Computed values

Compound  Symmetry  System  measured  Functional  Remark  Result
PbSnSeTe  R3m  I substituting for Te, 1 in 7  -  PBEsol  doubtful  substitutional energy -0.33 eV
(010)-oriented orthorhombic ordered Hf₀.₅Ti₀.₅Ge surface  Amm2  slab thickness = 3.8 Å  -  MS2  -  density of electronic states g(E) within roughly 0.2 eV on either side of the Fermi level 1.127 states/eV per atom
Ta5Ge3  Fmmm  In substituting for Ge (9-fold site), 1 in 12  -  PBE  -  density of electronic states g(E) within roughly 0.4 eV on either side of the Fermi level 0.361 states/eV per atom
(101̄1)-oriented rhombohedral Li₆TeO₆ surface  R3̄  slab thickness = 10.0 Å  -  HSE06@PBE  -  computed minimum direct band gap 4.386 eV
orthorhombic BiTi₂LaO₆  Pmm2  -  -  PBEsol  -  V/N 13.7 Å3/atom
(112̄0)-oriented hexagonal AgAu surface  P6̄m2  slab thickness = 10.2 Å  -  PBE  doubtful  density of electronic states g(E) within roughly 0.2 eV on either side of the Fermi level 0.333 states/eV per atom
orthorhombic ordered W₀.₅Mo₀.₅O₃  Pmn2₁  2D sheet, 2L  -  r2SCAN  -  EA 6.95 eV
tetradymite (Bi2Te2S)  R-3m  -  band gap 0.22 eV (polycrystal, from the Seebeck coefficient against temperature)  HSE06  -  computed minimum direct band gap 0.725 eV
HfZr3O8  Pmm2  N substituting for O (site 6 of 6), 1 in 16  -  SevenNet-l3i5 (machine-learned potential)  -  substitutional energy 5.41 eV
(001)-oriented cubic Cu surface  Fm3̄m  slab thickness = 10.9 Å  Cu (Fm-3m): mean surface energy 1.67 J/m²  EAM (force field)  -  surface energy σ 1.29 J m-2
La2SbBi  R-3m  neutral Sb vacancy, 28-atom cell, from the pure elements  -  LDA  doubtful: it includes the strain energy of another functional's geometry  defect formation energy 3.32 eV
(101̄0)-oriented wurtzite AlN surface  P6₃mc  slab thickness = 8.1 Å  -  RPBE  doubtful: it includes the strain energy of another functional's geometry  surface energy σ 2.02 J m-2
Sc₂Sb₂SeS₂Te₃  -  2D sheet  -  PBE  doubtful  valence band maximum below the vacuum level 5.43 eV
(010)-oriented monoclinic AlIn₂P₃ surface  Cc  slab thickness = 6.1 Å  -  PBEsol  -  valence band maximum below the vacuum level 5.41 eV
cubic ordered Al₀.₂₅Ga₀.₇₅P  P4̄3m  neutral P monovacancy (VP), calculated in a cell of 32 atoms  -  PBEsol  doubtful  total magnetic moment per cell 0.329 μ_B; max. atomic spin moment ms 0.030 μ_B
(111)-oriented cubic Co surface  Fm3̄m  slab thickness = 12.0 Å  Co (fcc, Fm-3m): work function 5 eV  PW91  -  work function 5.11 eV
CdZn3SSe3  R3m  neutral Cd vacancy, 32-atom cell  -  r2SCAN  doubtful: the moment doesn't fit the electron count, so bands are partly filled on this k-mesh  total magnetic moment per cell 0.889 μ_B; max. atomic spin moment ms 0.117 μ_B
δ-MoN  P63mc  neutral Mo vacancy (site 2 of 2), 32-atom cell  -  LAK  -  density of electronic states g(E) within roughly 0.4 eV on either side of the Fermi level 0.391 states/eV per atom
tetragonal NiCoFe₂  P4/mmm  substitutional Zn impurity at the Co site (ZnCo), doped with 25% zinc  -  PBE  -  density of electronic states g(E) within roughly 0.4 eV on either side of the Fermi level 1.104 states/eV per atom; spin polarisation in the vicinity of the Fermi level -70.64 %; total magnetic moment per cell 29.39 μ_B; max. atomic spin moment ms 2.705 μ_B
MoGeSi  Pmn21  -  -  rSCAN  -  density of electronic states g(E) within roughly 0.4 eV on either side of the Fermi level 0.104 states/eV per atom
Ni6AsP2  P-6  -  -  PW91  -  formation energy per atom -0.42 eV/atom
Nb  Im-3m  (111) surface, 5.7 Å film  work function 4.36 eV (bcc, single crystal, (111) face)  PBEsol  -  work function 3.71 eV
trigonal WSSe  P3̄m1  2D sheet, 4L  WSSe (alloy, P63/mmc): optical gap 1.77 eV (1 layer, micro-photoluminescence peak)  PBE+D3(BJ)  -  computed minimum direct band gap 1.724 eV
(110)-oriented 3C-SiC surface  F4̄3m  H-terminated 12.4 Å slab  -  HSE06@PBE  -  EA 2.91 eV
monoclinic VTaP₂  C2  -  -  r2SCAN  -  computed energy gap between occupied and unoccupied states 0.000 eV
trigonal SnGeSi  P3m1  -  -  PBE  -  density of electronic states g(E) within roughly 0.4 eV on either side of the Fermi level 0.075 states/eV per atom
monoclinic SnVS₃Se  P2₁/m  2D sheet, 2L  -  r²SCAN+rVV10  -  magnetic moment per atom 0.16 μB/atom
ordered In₀.₅Ga₀.₅Se  -  2D sheet  -  r2SCAN  -  EA 3.96 eV
(100)-oriented orthorhombic TeO₃ surface  Pnma  slab thickness = 10.6 Å  -  RPBE  doubtful: it includes the strain energy of another functional's geometry  surface energy σ 0.89 J m-2
rhombohedral GaInPAs  R3m  neutral In monovacancy (VIn), calculated in a cell of 28 atoms  -  PBE+D3(BJ)  doubtful  total magnetic moment per cell 0.471 μ_B; max. atomic spin moment ms 0.140 μ_B
Cs2TiCl3Br3  R3m  (11-20) surface, 7.4 Å film  -  HSE06  -  computed minimum direct band gap 3.141 eV
rhombohedral Sn₂Au₇Rb₄  R3̄m  -  -  LAK  doubtful: it includes the strain energy of another functional's geometry  formation energy per atom -0.47 eV/atom